DFT results

DFT-PBEsol gives La2Sb (I4/mmm) a bulk modulus B of 57 GPa. GFN1-xTB (tight binding) predicts that Ge$_{3}$Si$_{2}$C (P3m1, #156) has a V/N of 19.9 Å³/atom. GFN1-xTB (tight binding) predicts that GaB$_{5}$N$_{3}$P$_{3}$ (P3m1, #156) has a V/N of 10.2 Å³/atom. DFT (LDA) predicts that ordered MoSe$_{1.5}$Te$_{0.5}$ (P3m1, #156) (ε$_{biax}$ = +1.5% in the (0001) plane, all other strains zero) (remark: doubtful) has an electron band mass of 0.67 m₀. DFT (LDA) predicts that zinc-blende CdSe (F-43m) has a V/N of 27.3 Å³/atom. Measurements on CdSe (P63mc) find a volume of 28.05 Å³/atom (diffraction). MS2 gives Cr$_{5}$B$_{2}$Si (I4/mcm, #140) (same cell size and shape as V$_{5}$B$_{2}$Si) a density of states within about 0.4 eV of the Fermi energy of 0.949 states/eV per atom. AM05 predicts that calcite-type ScBO3 (R-3c) (remark: doubtful) has a reciprocal of the direction-averaged inverse hole effective mass of 1.642 m₀. DFT-PBEsol predicts that GaAlPSb (I$\bar{4}$m2, #119) has a reciprocal of the direction-averaged inverse hole effective mass of 0.140 m₀, a G$_{Hill}$ of 37.38 GPa, a modulus of elasticity (Hill average) of 94.34 GPa, a max. Γ phonon freq. (computed cell) of 381.3 1/cm, a relative energy vs. Pmm2 ordering of -0.400 meV atom⁻¹ and a Hill-averaged Poisson ratio of 0.262. DFT-PBE gives VMoN$_{2}$ (P4/mmm, #123) (under an applied pressure of 6 GPa) (remark: doubtful) a net magnetization of 0.08 μB per atom. PBE+D3(BJ) predicts that ZrPtS4 (P2/m) has a ΔH$_{f}$ of -0.98 eV atom⁻¹. DFT (LDA) predicts that Co$_{3}$NiGe$_{4}$ (R3, #146) (under biaxial strain of +1.6% in the (0001) plane) has an energy relative to the unstrained structure of 5.895 meV atom⁻¹ and a half-trace of the in-plane stress tensor (compression negative) of 4.858 GPa. DFT (r2SCAN) gives Ba$_{2}$FeNbO$_{6}$ (P4/mmm, #123) (+1.2% uniaxial strain parallel to [001]) (remark: not the ground state) an average strain perpendicular to the loading direction of -0.275 %. PET-OMAD-S (machine-learned potential) gives SnZrGe$_{2}$Si$_{2}$N$_{8}$ (Pm, #6) (under biaxial strain of -1.5% in the (010) plane) an energy relative to the unstrained structure of 5.005 meV atom⁻¹ and a half-trace of the in-plane stress tensor (compression negative) of -4.169 GPa. WC predicts that tetragonal BaO$_{2}$ (uniaxially strained by +2% along [100], zero transverse strain) has a reciprocal of the direction-averaged inverse hole effective mass of 2.913 m₀, an energy relative to the unstrained structure of 2.467 meV atom⁻¹ and a tension-positive uniaxial stress of 2.663 GPa. PBE+D2 predicts that NbS$_{2}$ (P$\bar{3}$m1, #164) has a density of states within about 0.2 eV of the Fermi energy of 0.589 states/eV per atom and a mean Fermi velocity ⟨v$_{F}$⟩ of 4.487 10⁵ m/s. hybrid DFT (HSE06) gives ordered Sn$_{0.5}$Si$_{0.5}$O$_{2}$ (Cmmm, #65) (ε$_{biax}$ = +1.5% in the (001) plane, all other strains zero) a calculated smallest valence-to-conduction band gap at the same k-point of 3.309 eV. WC gives a nanosheet of TiHf$_{2}$S$_{4}$Se$_{2}$ a calculated band-gap energy of 0.32 eV. DFT-PBEsol predicts that CdZnSnO4 (Pmma) has a longest center-to-vertex distance in the Sn coordination polyhedron of 2.149 angstrom. DFT-PBE predicts that SrHfCu$_{2}$Sb$_{4}$ (P4mm, #99) has a unit cell dimension a of 4.298 angstrom, a c of 10.20 angstrom, a density ρ of 7.758 g/cc, a mean NN distance of 2.888 angstrom, a minimum distance from Cu to its nearest neighbors of 2.640 angstrom and a longest center-to-vertex distance in the Cu coordination polyhedron of 2.678 angstrom. hybrid DFT (HSE06) predicts that Pb$_{2}$ZrTiO$_{6}$ (P4mm, #99) has a calculated smallest valence-to-conduction band gap at the same k-point of 4.166 eV. DFT-PBE predicts that YHg (Pm$\bar{3}$m, #221) has a V/N of 25.9 Å³/atom. Experiment gives it a volume of 24.92 Å³/atom (diffraction). DFT (LDA) gives LiZnPS$_{4}$ (I$\bar{4}$, #82) (under biaxial strain of -1.5% in the (001) plane) a V/N of 19.7 Å³/atom. As measured, unstrained LiZnPS4 (I-4) has a volume of 20.96 Å³/atom (diffraction). DFT-PBEsol predicts that PtPdSi$_{2}$ (Pmc2$_{1}$, #26) has a density of states within about 0.2 eV of the Fermi energy of 0.240 states/eV per atom. PBEsol+D3(BJ)-ATM predicts that ZnSe (P4/nmm, #129) (under biaxial strain of -3% in the (001) plane) has an energy relative to the unstrained structure of 9.846 meV atom⁻¹ and a half-trace of the in-plane stress tensor (compression negative) of -2.719 GPa.